Crystal & Symmetry & Case & lab value & Method & Remark & Result \\
\hline
sursassite (Mn₂Al₃Si₃O₁₁(OH)₃) & - & - & - & B3LYP & in its own antiferromagnetic order & magnetic moment per atom 0.00 μ_B/atom \\
HoN & Fm3̄m & - & a = 4.87 Å (powder) & SCAN & - & lattice constant a 4.837 Å \\
Pb2NbO2(SeO3)2Cl & P21 & on the r2SCAN structure & Pb2NbO2(SeO3)2Cl (monoclinic): band gap 3.67 eV & HSE06 with spin-orbit coupling & - & theoretical electronic band gap 3.58 eV \\
NaCl-type NaI & - & - & bulk modulus 15.1 GPa (rocksalt, 293 K) & r2SCAN & - & incompressibility 17 GPa \\
monoclinic WO₂ & - & - & volume 11.09 Å³/atom (diffraction) & AM05 & - & volume per atom 11.0 Å³ per atom \\
calcite-type GaBO₃ & - & - & - & LDA & - & ΔHf -2.46 eV/atom \\
La₂O₂(SO₄) & C2/c & - & a = 14.349, b = 4.285, c = 8.386 Å (powder, neutron and X-ray diffraction, on the paper's own axes) & r2SCAN & - & lattice constant a 14.406 Å; b 4.284 Å; c-axis length 8.384 Å; beta 107.04 degrees \\
gamma-InSe & R3m & on the r2SCAN+rVV10 structure & - & RPA & - & atomisation energy per atom 3.04 eV/atom \\
ZnCo2O4 & Fd-3m & - & - & r²SCAN+D3 & - & highest Γ phonon frequency (with NAC) 732 1/cm \\
KZn₄(BO₃)₃ & P2/c & - & - & MS2 & - & ΔHf -1.95 eV/atom \\
cubic Laves phase CeAl₂ & - & - & bulk modulus 62 GPa (C15 Laves, powder, 298 K, Murnaghan fit below 15 GPa, helium medium, high-pressure XRD) & vdW-DF3-opt2 & - & incompressibility 75 GPa \\
RbAuI₃ & C2/m & at the r2SCAN+rVV10 geometry & band gap 1.11 eV (distorted double perovskite, monoclinic, powder absorption spectroscopy) & r²SCAN+rVV10 with independent particles and HSE06's gap, where absorption reaches 1 per μm & by direct transitions alone, 0.07 eV above the indirect gap & theoretical optical band gap 0.94 eV \\
K3Ta2AsSe11 & Cc & - & - & HSE06 & - & lattice constant a 15.122 Å; b 13.422 Å; c-axis length 10.080 Å; beta 99.34 degrees \\
ErCl₃ & C2/m & - & - & r²SCAN+D3 & - & volume per atom 29.4 Å³ per atom \\
SmBiW₂O₉ & Pnma & at the r2SCAN geometry & - & HISS & 4f levels left out & theoretical electronic band gap 4.99 eV \\
BaLa₂In₂Se₇ & Pbam & - & - & r²SCAN+D4 & - & theoretical electronic band gap 1.21 eV \\